Calculated properties

ZrIn₃ (I4/mmm) by r2SCAN -> density 8.08 g/cm³, energy above competing phases -15 meV/atom, cohesive energy 3.56 eV/atom, states at Fermi level 0.32 per eV per atom
KTlO (C2/m) by r²SCAN+rVV10 -> formation energy -1.13 eV per atom
ordered BaSe₀.₅S₀.₅ (R3̄m) by r2SCAN -> net magnetic moment 0.00 μB per atom
tris(dimethylamino)methylsilane at 400 °C by B3LYP-D3(BJ) energies with OrbMol vibrations in transition-state theory and a hole-coating simulation -> log10 of the slower surface's coated share -7.19
La₂C₂Te (C2/m) by r²SCAN+rVV10 -> theoretical band gap 0.00 eV
Ca₄LaO₅ (I4/mmm) by r2SCAN -> density 4.30 g/cm³, cohesive energy 5.77 eV/atom, states at Fermi level 0.126 per eV per atom
MgCdSiSe₄ (I4̄) by r²SCAN+rVV10 -> theoretical band gap 2.35 eV
Al₄CON₂ (Pm) by HSE06 -> theoretical band gap 2.52 eV
Si with 14% Ge, doped with 10^20.7 cm⁻³ Ga, grown at 800 °C by VASP (PBEsol with hybrid band edges) -> log10 of the holes per cm³ 20.57, acceptor level 0.0382 eV, supersaturation 0.541 eV
shandite-type Ni₃Tl₂S₂(0001) surface, alternative termination, non-spin-polarized by PBE -> surface energy 0.22 J/m²
BaAcTl₂(110) surface (Fm3̄m) by r²SCAN+rVV10 -> surface energy 0.64 J/m²
CsScInF7 (Pmma) by HSE06 -> theoretical band gap 6.60 eV
Ce₂Cu₂In (P4/mbm) by r2SCAN -> volume 23.1 Å³ per atom
BaSi4O9 (P-6c2), ion: Cu, by: interstitial by the learned potential PET-MAD (on structures that it relaxed and DFT didn't) -> migration barrier for interstitial Cu, by a learned potential 1.38 eV, migration barrier for interstitial Cu in all three directions, by a learned potential 1.45 eV
MoTe2: monolayer MoTe2 with 3 Mo added, structure 31c1c0 by r2SCAN -> energy from the start -0.78 eV
ReMn₂Ir₃ (P4/mmm) by r2SCAN -> density 17.25 g/cm³, energy above competing phases 31 meV/atom, cohesive energy 6.28 eV/atom, states at Fermi level 0.54 per eV per atom
BaScPd₂ (P4/nmm) by r2SCAN -> net magnetic moment 0.00 μB per atom
NiPd₂Al₃ (Cmmm) by r2SCAN -> net magnetic moment 0.00 μB per atom
KBICl₃ (Cm) by r²SCAN+rVV10 -> volume 28.9 Å³ per atom
ordered Ta₀.₅Nb₀.₅VO₅ (P2₁/c), H interstitial defect (Hᵢ) by the study of a defect in HSE06 (on r²SCAN+rVV10's structures) -> defect's donor level by HSE06, below the conduction-band bottom 0.23 eV, defect's deepest level by HSE06, from the nearer band edge 0.23 eV
Heusler Au₂HfIn by PBE -> volume 19.6 Å³ per atom [experiment: volume = 17.28 Å³/atom (diffraction)]
CaTaB₄ (P6/mmm) by r2SCAN -> density 7.06 g/cm³, energy above competing phases -9 meV/atom, cohesive energy 6.40 eV/atom, states at Fermi level 0.30 per eV per atom
CaAgP₃O₉ (P1̄) by DD-r²SCANH with spin-orbit coupling -> excess of the least direct gap over the band gap by DD-r2SCANH 0.16 eV
TiAs2-type hafnium diantimonide by r2SCAN -> theoretical band gap 0.00 eV
NbOs (Pm3̄m) by PBE -> volume 16.2 Å³ per atom
Mg₃AlP₃ (P2₁/c) by HSE06 -> theoretical band gap 2.78 eV
CsIr₂Ge₂ (I4/mmm) by r2SCAN -> volume 25.0 Å³ per atom
Si with 1×10¹⁵ cm⁻³ B at +0.35% strain by VASP (PBEsol) (remark: the next with an even envelope) -> splitting to the next level 23.6 meV
Si: silicon with 1 C and 1 Si added, in charge state +2, structure 82ff2a by our DFT code (PBEsol) -> energy from the start 0.32 eV
chalcopyrite GaSb₀.₅As₀.₅ by HSE06 -> theoretical band gap 1.07 eV [experiment: GaSb0.5As0.5 (alloy, F-43m): band gap = 0.81 eV]
Cs2KInF6:Cr³⁺ at 5.3 GPa by embedded-cluster CASCI(3,5) on r²SCAN orbitals -> ²E level 1.970 eV, Stokes shift of ⁴T2 0.342 eV, emission energy 1.422 eV
Rh4Pt2P (P4/mmm) by r2SCAN -> density 13.78 g/cm³, cohesive energy 5.51 eV/atom, states at Fermi level 1.168 per eV per atom